Calculated properties

compound & symmetry & case & functional & remark & result & experimental value \\
\hline
Ba₃SnS₄ & No. 123 & - & PBEsol & - & cell volume per atom 30.1 A^3/atom & - \\
Ir₃Te₂ & No. 155 & cell parameters taken from Pt₃Te₂ & HSEsol & - & average DOS within approximately ±0.2 eV of the Fermi level 0.480 states/eV per atom & - \\
In₇GaP₅Sb₃ & No. 160 & +0.75% isotropic strain within the (0001) plane & MACE-MPA-0+D3(BJ) (machine-learned potential) & - & cell volume per atom 28.5 A^3/atom & - \\
BeCdHgSe₃ & No. 8 & - & PBEsol & - & computed minimum direct energy gap 0.525 eV & - \\
NbWFe2Co8 & P-4m2 & +2.25% biaxial strain in the (100) plane & PBEsol & - & cell volume per atom 11.7 A^3/atom & - \\
Al₅GaP₅As & No. 25 & - & GLLB-SC & - & harmonic average of the effective mass of holes over crystal directions 0.360 mₑ & - \\
ordered Sn₀.₅Si₂.₅C & No. 25 & shear strain of +3.6% between the [010] and [100] directions & LDA & - & average DOS within approximately ±0.2 eV of the Fermi level 0.294 states/eV per atom & - \\
AgAu4InSn2 & Pmm2 & - & PBEsol & - & average DOS within approximately ±0.2 eV of the Fermi level 0.311 states/eV per atom & - \\
fluorite-type AuIn₂ & - & shear strain of +3.6% between the [001] and [110] directions & HSE06 & - & shear component of the stress tensor 0.483 GPa & - \\
LuInCl₂Br₄ & No. 5 & - & r²SCAN+D3(BJ) & - & me* 0.81 mₑ & - \\
FePtBi₆ & No. 12 & - & r²SCAN & - & average DOS within approximately ±0.4 eV of the Fermi level 0.441 states/eV per atom & - \\
Anh-B (Mg₁₄Si₅O₂₄) & - & +1% isotropic strain within the (001) plane & r²SCAN & - & cell volume per atom 9.9 A^3/atom & unstrained Mg14Si5O24 (Pbam): volume 9.72 Å³/atom (diffraction) \\
Ga3AlPAs3 & Pmm2 & +3% uniaxial strain along [100] & HSE06 & - & computed minimum direct energy gap 1.747 eV; strain energy 7.323 meV/atom; longitudinal stress in uniaxial tension (+) or compression (−) 3.549 GPa & - \\
In2Mg2O5 & P-3m1 & - & LDA & - & me* 0.26 mₑ & - \\
Sc₅Si₄ & No. 12 & - & HSE06 & - & formation energy from the elements -0.82 eV atom⁻¹ & - \\
CrRuIrGa & No. 160 & -2% strain applied along the [11̄00] axis & r²SCAN & - & lattice parameter along the a axis 4.183 angstrom; c-axis lattice parameter 10.42 angstrom; mass per unit volume 12.93 g/cc; average distance from each atom to its closest neighbor 2.553 angstrom; shortest Ru–neighbor distance in the first coordination shell 2.550 angstrom; longest Ru–neighbour distance in the first coordination sphere 2.611 angstrom & - \\
NaMg₅ & No. 191 & - & PBEsol+SOC & - & average DOS within approximately ±0.2 eV of the Fermi level 0.402 states/eV per atom & - \\
Na₂YLaO₄ & No. 10 & - & DD-PBE0 & - & computed band-gap energy 6.25 eV & - \\
ZrV₂S & No. 63 & - & r²SCAN & - & cell volume per atom 14.8 A^3/atom & - \\
K2PtC6N6 & P-31m & - & r²SCAN & - & elastic Debye temperature θD 161.4 K & - \\
BeAg₂SiS₄ & No. 5 & C2-ordered & ωB97X & doubtful: it includes the strain energy of another functional's geometry & ΔE relative to the I4̄ configuration 93.56 meV/atom & - \\
ZrP₂O₆H₂ & No. 164 & cell parameters taken from ZrP₂O₆F₂ & rev-vdW-DF2 & - & B0 26 GPa & - \\
ordered In₀.₂Sc₀.₈N & No. 166 & - & PET-OMat-S (machine-learned potential) & - & Voigt–Reuss–Hill shear modulus 124.4 GPa; Young's modulus (Voigt–Reuss–Hill average) 305.3 GPa; elastic stiffness coefficient c11 376.9 GPa; elastic stiffness coefficient c12 100.4 GPa; elastic stiffness coefficient c13 88.32 GPa; elastic stiffness coefficient c33 371.8 GPa & - \\
SiCl4 & I-43m & - & HSE06+D3 & - & mass per unit volume 1.543 g/cc; average distance from each atom to its closest neighbor 2.016 angstrom; mean first-shell distance ⟨R⟩ for the Cl site 2.016 angstrom & SiCl4 (phase not stated): density 1.9 g/cm³ (176 K, solid) \\
Mg₄AuCu₂Al & No. 12 & shear strain of +0.75% between the [100] and [010] directions & PBEsol & - & average distance from each atom to its closest neighbor 2.716 angstrom; shortest Au–neighbor distance in the first coordination shell 2.704 angstrom; longest Au–neighbour distance in the first coordination sphere 2.778 angstrom & - \\
In₄SnSb₂Se & No. 40 & - & PET-OMAD-S (machine-learned potential) & - & vt (polycrystal) 1.665 km/s; elastic Debye temperature θD 172.4 K & - \\
SrLaVO₄ & No. 63 & - & HSE06 & doubtful: it includes the strain energy of another functional's geometry & ΔE relative to the I4mm configuration 8.470 meV/atom & - \\
VTi2Pt2S10 & P-3m1 & - & r²SCAN+D3(BJ) & - & average DOS within approximately ±0.4 eV of the Fermi level 0.242 states/eV per atom; degree of spin polarisation around EF 50.52 %; largest local spin magnetic moment μ_spin 1.279 Bohr magnetons & - \\
MgBi2O6 & P-31m & - & WC & doubtful: the gap is so narrow that the bands may be crossed or inverted & computed minimum direct energy gap 0.128 eV & MgBi2O6 (P42/mnm): optical gap 1.8 eV (diffuse reflectance) \\
Cu₂TiS₃ & No. 9 & - & PBEsol & - & cell volume per atom 18.1 A^3/atom & - \\
dinickel orthosilicate (Ni₂SiO₄) & No. 227 & +2% isotropic strain within the (001) plane & r²SCAN & doubtful & me* 1.40 mₑ & - \\
Cu₄Zn₃ & No. 71 & - & r²SCAN+rVV10 & - & average DOS within approximately ±0.2 eV of the Fermi level 0.256 states/eV per atom & - \\